DFT results

With RPBE, we obtain for PbRuO3 (Pm-3m) (at 2.5 GPa) a computed bandgap of 0.0 eV.
Calculations on CaLu$_{2}$ZrCu$_{4}$ (R-3m) (+0.75% uniaxial strain along [0001]) with PBE yield a computed bandgap of 0.0 eV.
With PBE+D3(BJ), we obtain for GeSi3O8 (C2/m) a computed bandgap of 3.6 eV.
Experimentally, HfSiO4 (amorphous) at ambient pressure has a band gap of 6.0 eV. Calculations on HfSiO4 (P-4m2) (at 5 GPa) with RPBE yield a computed bandgap of 2.0 eV.
With PBE, we obtain for In$_{5}$NP$_{3}$As (Cc) (Cc order with 47% unlike pairs) a computed bandgap of 0.0 eV.
Calculations on GeSi$_{5}$C$_{6}$ (P3m1) with HSE06@PBE yield a computed bandgap of 2.6 eV.
Calculations on Pb$_{3}$HfTi$_{2}$O$_{9}$ (Cmmm) (at 12 GPa) with r2SCAN yield a computed bandgap of 2.4 eV.
Calculations on CoNiAl$_{2}$ (P2/m) (-1.5% biaxial strain in the (010) plane) with PBE yield a computed bandgap of 0.0 eV.
When unstrained Si3N4 (amorphous) is measured, the band gap is 5.0 eV (approximate value). Calculations on willemite-II Si3N4 (I-43d) (+2% uniaxial strain along [111], other dimensions held) with LDA (remark: doubtful: the k-points may have missed a band edge, or a crossing of bands) yield a computed bandgap of 3.9 eV.
Experiment gives InP (P63mc) a band gap of 1.42 eV (nanostructure, 300 K, photoluminescence). Calculations on WZ InP (+1% biaxial strain in the (0001) plane) with GW (G0W0@PBE) yield a computed bandgap of 1.3 eV.
With PBE0@PBE, we obtain for a two-dimensional crystal of AlN a computed bandgap of 4.8 eV.
Calculations on monoclinic AlNbO$_{4}$ (-1.2% uniaxial strain along [100]) with revPBE yield a computed bandgap of 3.5 eV.
With HSE06@PBE, we obtain for α-NaS (at 2 GPa) a computed bandgap of 1.8 eV.
With LDA, we obtain for In6N2As3Sb (P3m1) a computed bandgap of 0.0 eV.
Experimentally, GaN (P63mc) has a band gap of 3.39 eV (300 K). Calculations on wurtzite GaN (P63mc) with PBE yield a computed bandgap of 1.9 eV.
When SnTe (Fm-3m) is measured, the band gap is 0.3 eV (rock-salt, 0 K, direct). With r2SCAN, we obtain for β-SnTe (remark: doubtful: the gap is so narrow that the bands may be crossed or inverted) a computed bandgap of 0.1 eV.
When SiC (24R, R3m) at ambient pressure is measured, the band gap is 2.73 eV (indirect, exciton energy gap, free-exciton binding energy not added, low temperature, optical absorption and luminescence). With LDA, we obtain for 24R-SiC (R3m) (at 3 GPa) a computed bandgap of 1.7 eV.
With r2SCAN, we obtain for TiWN (P31m) (+2.4% biaxial strain in the (0001) plane) a computed bandgap of 0.0 eV.
Experimentally, TlI (Cmcm) has a band gap of 2.79 eV. With PBEsol, we obtain for CsCl-type TlI (Pm-3m) a computed bandgap of 1.3 eV.
Calculations on Co$_{2}$Ni$_{2}$PtSi$_{3}$ (Pm) with RPBE yield a computed bandgap of 0.0 eV.
With B3LYP, we obtain for ScBiO3 (P63/mmc) a computed bandgap of 3.3 eV.
In experiments on AgI (P63mc), the band gap is 2.8 eV. With LDA, we obtain for NaCl-type AgI (remark: doubtful: the gap is so narrow that the bands may be crossed or inverted) a computed bandgap of 0.1 eV.
Calculations on In$_{2}$MnSnTe$_{4}$ (I-42m) (-1.6% biaxial strain in the (001) plane) with PBEsol yield a computed bandgap of 0.0 eV.
Calculations on HfSn$_{3}$S$_{8}$ (R-3m) with HSEsol yield a computed bandgap of 1.5 eV.